First-principles data

PET-OMat-S (machine-learned potential) predicts that orthorhombic ScAlPAs in No. 31 (remark: without LO-TO splitting) has an ω$_{max}$(Γ) of 392 cm-1.
r²SCAN gives HfZrNb2S8 in C2/m an average nearest-neighbor distance at the 6-coordinate Nb site of 2.486 Å.
rigid-ion Morse (force field) gives rhombohedral ordered Mg$_{0.5}$Zn$_{0.5}$O in No. 166 an elastic-constant Debye temperature T$_D$ of 696.7 K.
HSE06@PBE gives monoclinic ordered GeS$_{0.5}$Se$_{0.5}$ in No. 11 (-0.8% strain applied along the [100] axis) a calculated bandgap energy of 1.37 eV. In the lab, unstrained GeS0.5Se0.5 (alloy, Pnma) shows a band gap of 1.38 eV (polarised absorption and photoreflectance).
mBJ predicts that triclinic K$_2$SnSe$_3$ in No. 2 has a directional harmonic mean hole mass ⟨1/m$_h$*⟩⁻¹ of 1.212 m_0.
GGA-PBEsol predicts that tetragonal Hf$_2$ZrC$_3$ in No. 139 (keeping the Hf$_2$TaC$_3$ lattice) has an average distance from each atom to its closest neighbor of 2.262 Å and an average nearest-neighbor distance at the 6-coordinate Zr site of 2.277 Å.
GGA-PBEsol predicts that orthorhombic Ba$_3$Al$_2$Sn$_2$ in No. 71 has a volume of 34.6 A^3/atom. Experimentally, it has a volume of 35.41 Å³/atom (diffraction).
GGA-PBE predicts that orthorhombic Fe$_3$Pt$_2$Ni$_7$ in No. 47 (keeping the Fe$_3$Co$_2$Ni$_7$ lattice) has a calculated bandgap energy of 0.00 eV.
GGA-PBEsol predicts that α-Ta2C in P-3m1 has a volume of 13.6 A^3/atom. Experimentally, it has a volume of 13.77 Å³/atom (293 K, diffraction).
GGA-PBEsol predicts that tetragonal Y$_2$CoAg in No. 123 has a Fermi-surface average of v$_F$ of 4.058 10⁵ m/s, a spin polarization near E$_F$ of -2.05 % and a largest on-site spin moment of 0.652 Bohr magnetons.
r²SCAN predicts that δ-titanium hydride in No. 225 (under 6 GPa) has a N(E) within ~0.2 eV of E$_F$ of 0.528 states/eV per atom and a Fermi-surface average of v$_F$ of 2.042 10⁵ m/s.
PET-OMat-S+D3(BJ) (machine-learned potential) gives Sr2BiAsO6 in I4/m (-4.5% biaxial strain in the (001) plane) a strain energy of 45.29 meV atom⁻¹ and a mean in-plane stress σ$_∥$ (positive = tensile) of -12.41 GPa.
HSE predicts that monoclinic CsLuS$_2$O$_8$ in No. 12 has a calculated bandgap energy of 7.30 eV.
GGA-PBEsol predicts that rhombohedral Au$_4$InBi in No. 146 has a cell parameter a of 5.549 Å, a lattice parameter c of 13.59 Å, a crystallographic density D$_x$ of 15.29 g/cm^3 and an average distance from each atom to its closest neighbor of 2.859 Å.
GFN1-xTB (tight binding) predicts that 2H graphite (carbon) (-0.8% biaxial strain parallel to (0001)) has a strain energy of 5.260 meV atom⁻¹ and a mean in-plane stress σ$_∥$ (positive = tensile) of -12.54 GPa.
rev-vdW-DF2 gives monoclinic ordered Sn$_{0.25}$Ge$_{0.75}$Se in No. 6 (+1.5% strain applied along the [010] axis) a maximum distance from Ge to its first-shell neighbors of 2.646 Å and a mean transverse strain ε$_{trans}$ of -0.593 %.
vdW-DF-cx predicts that CdZnW2O8 in P2 (-1% biaxial strain in the (001) plane) has a calculated direct gap E$_g$,dir of 2.909 eV.
GGA-PBE gives orthorhombic CrTiCN in No. 47 a N(E) within ~0.4 eV of E$_F$ of 0.210 states/eV per atom and a largest on-site spin moment of 2.242 Bohr magnetons.
GGA-PBEsol gives orthorhombic ordered Si$_{0.5}$Ge$_{0.5}$ in No. 69 (remark: without LO-TO splitting) an ω$_{max}$(Γ) of 481 cm-1. As measured, Si0.5Ge0.5 (diamond-type random alloy, Fd-3m) has a highest zone-centre phonon of 490 cm⁻¹ (film, 300 K, Raman scattering).
LDA predicts that Ir2Ni in P-3m1 has a N(E) within ~0.2 eV of E$_F$ of 1.276 states/eV per atom and a Fermi-surface average of v$_F$ of 3.991 10⁵ m/s.
GGA-PBEsol gives monoclinic CoNi$_2$Cu in No. 10 (-3.6% biaxial strain parallel to (010)) (remark: doubtful) a mean in-plane stress σ$_∥$ (positive = tensile) of -16.45 GPa.
PET-OMAD-S (machine-learned potential) gives rhombohedral Y$_2$Sc$_2$InN$_5$ in No. 160 (remark: without LO-TO splitting) an ω$_{max}$(Γ) of 604 cm-1.
GGA-PBEsol predicts that rhombohedral CoVSi$_4$ in No. 166 has a crystallographic density D$_x$ of 4.509 g/cm^3, an average distance from each atom to its closest neighbor of 2.329 Å, a cell parameter a of 3.596 Å, a lattice parameter c of 43.85 Å and an average nearest-neighbor distance at the 8-coordinate V site of 2.548 Å.
GGA-PBEsol gives orthorhombic Cs$_2$CoSiO$_4$ in No. 36 (non-spin-polarized) (remark: doubtful) a volume of 17.7 A^3/atom. Experimentally, Cs2CoSiO4 (Cmc21) has a volume of 18.46 Å³/atom (diffraction).